DFT results

According to r2SCAN, Ba₂BiO₆Os [R-3, no. 148] (remark: not the ground state) has a lowest optical phonon at the zone centre (negative if imaginary) of 38.07 cm⁻¹.
According to r2SCAN, CrCdGaF6 [P312] has a largest spin moment on one atom of 2.560 μB.
At the PBEsol level, Al₃Ga₂IrSc₃ [P-62m, no. 189] (remark: without LO-TO splitting) shows a highest zone-center phonon frequency of 382 cm-1.
At the r2SCAN level, GePt₃Sr₂ [R-3m, no. 166] shows a formation energy of -0.9 eV/atom.
At the BLYP level, NbZr₆ [R-3, no. 148] shows a density of states within about 0.2 eV of the Fermi level of 1.408 states/eV per atom.
At the r2SCAN level, nitratine (NNaO₃) (remark: without LO-TO splitting) shows a highest zone-center phonon frequency of 1410 cm-1. Experiment gives NNaO3 (R-3c) a highest zone-centre phonon of 1384 cm⁻¹ (powder, film, micro-Raman).
According to TASK, CrIrTa₂ [P4/mmm, no. 123] has a density of states within about 0.2 eV of the Fermi level of 0.614 states/eV per atom and a mean Fermi velocity of 4.216 10⁵ m/s.
According to PBEsol, Ca₂ClN [P6₃/mmc, no. 194] has a volume of 19 Å³/atom.
According to HSE06, AuMg₃Pt₂ [P4/mmm, no. 123] has a volume of 16 Å³/atom.
According to SOGGA, Bi₃Nb₄Rh₄Sb [P-43m, no. 215] (remark: doubtful) has a volume of 20 Å³/atom.
At the HSE12s+SOC level, BaLiSi [P6₃/mmc, no. 194] (remark: doubtful: it relaxed to a cell whose proportions differ from the given one's by over 8%) shows a density of states within about 0.2 eV of the Fermi level of 1.249 states/eV per atom.
According to HSE06, AgCl₆CsSn [P312, no. 149] (+2.25% shear strain between [11-20] and [1-100]) has a theoretical band gap of 3.3 eV.